Computed values

1. monoclinic VZnCd2Al3 (#12): r2SCAN atomic volume 17.8 Å³ per atom
2. orthorhombic USn2 (#65): PBEsol atomic volume 24.0 Å³ per atom
3. monoclinic Sn3Se2Te (#10): PBEsol atomic volume 27.9 Å³ per atom
4. monoclinic C3H9Br2IS (#15): r2SCAN atomic volume 15.8 Å³ per atom [observed: volume 15.46 Å³/atom (293 K, diffraction)]
5. orthorhombic Pb2Zn2S3Te (#38), at 3 gigapascals: HSE06 atomic volume 26.4 Å³ per atom
6. hexagonal Hf6HgBi2 (#189): SevenNet-l3i5 (machine-learned potential) (remark: doubtful: it relaxed to a cell whose proportions differ from the given one's by over 8%) atomic volume 22.8 Å³ per atom
7. CuO (Fm-3m): LDA+U atomic volume 8.5 Å³ per atom [observed: CuO (C2/c): volume 10.13 Å³/atom (diffraction)]
8. C14H16Cu2N8S4 (P-1), at 1 GPa: r²SCAN+rVV10 atomic volume 10.1 Å³ per atom [observed: C14H16Cu2N8S4 (P-1) at ambient pressure: volume 11.05 Å³/atom (100 K, diffraction)]